r2SCAN meta-GGA run on Li1 N8 Ti6 in Fm-3m, #225 finished: K0 = 272 GPa
r2SCAN meta-GGA run on Cu7Be6 in I4/mmm finished: K0 = 156 GPa
r2SCAN meta-GGA run on Ba1 Cd1 O1 S1 in P6₃mc, #186 finished: K0 = 56 GPa
r2SCAN meta-GGA run on silicon disulfide in P4/nmm, #129 finished: K0 = 10 GPa
r2SCAN+rVV10 run on ordered Ta₀.₅Nb₀.₅Te₃ in Amm2, #38 finished: K0 = 42 GPa
r2SCAN meta-GGA run on Al2HfO5 in Cmcm finished: K0 = 178 GPa
r2SCAN meta-GGA run on Co1 Pd5 in Cmmm, #65 finished: K0 = 180 GPa
r2SCAN meta-GGA run on C4 Hf8 Pb1 Tl3 in Pmm2, #25 finished: K0 = 139 GPa
r2SCAN meta-GGA run on rhodium dioxide in P4₂/mnm, #136 finished: K0 = 256 GPa
r2SCAN+D4 run on germanium selenide in Cmc2₁, #36 finished: K0 = 26 GPa; vs measured: GeSe (Pnma): bulk modulus = 37.9 GPa
r2SCAN meta-GGA run on HfTa2Nb5 in P4/mmm finished: K0 = 168 GPa
r2SCAN meta-GGA run on Cs1 K1 Sb1 in R-3m, #166 finished: K0 = 14 GPa
r2SCAN+rVV10 run on Bi1 F1 O4 W1 in P2₁/c, #14 finished: K0 = 76 GPa
r2SCAN meta-GGA run on Zr5Al3C7 in P3m1 finished: K0 = 209 GPa
r2SCAN meta-GGA run on TiW3B4 in Pmm2 finished: K0 = 326 GPa
r2SCAN meta-GGA run on O9 Sc2 Ti3 in Cc, #9 finished: K0 = 196 GPa
r2SCAN+U run on F1 N1 O6 Ti4 in Cm, #8 finished: K0 = 172 GPa
r2SCAN meta-GGA run on C2 Ho1 Ta1 in R-3m, #166 finished: K0 = 227 GPa
DFT (PBEsol) run on Pd2Te3 in R-3c finished: K0 = 87 GPa
DFT (PBEsol) run on β-molybdenum digermanide finished: K0 = 181 GPa
r2SCAN meta-GGA run on Ca7 O39 Si16 in R-3, #148 finished: K0 = 39 GPa
r2SCAN meta-GGA run on Be4 Mo1 O7 in P6₃mc, #186 finished: K0 = 208 GPa
r2SCAN meta-GGA run on thallium(III) bromide in Cccm, #66 finished: K0 = 10 GPa
r2SCAN meta-GGA run on YTe2 in P4/nmm finished: K0 = 62 GPa
r2SCAN meta-GGA run on Hg1 Na1 Pt1 in F-43m, #216 finished: K0 = 59 GPa
r2SCAN meta-GGA run on Ti3MoC4 in I4/mmm finished: K0 = 290 GPa
r2SCAN meta-GGA run on Cs1 Cu1 S1 Se1 Te2 in P2₁2₁2₁, #19 finished: K0 = 14 GPa
r2SCAN+rVV10 run on Mg3Si(BO3)2(CO3)2 in R-3 finished: K0 = 151 GPa
r2SCAN meta-GGA run on Ag2 Cu1 Ge2 P6 Si3 in I-42m, #121 finished: K0 = 82 GPa
r2SCAN+D4 run on antimony telluroiodide in Pnma, #62 finished: K0 = 18 GPa
r2SCAN meta-GGA run on La1 Nb3 O8 in Amm2, #38 finished: K0 = 191 GPa
r2SCAN+U run on Bi2 Cr1 O6 Rh1 in R3, #146 finished: K0 = 144 GPa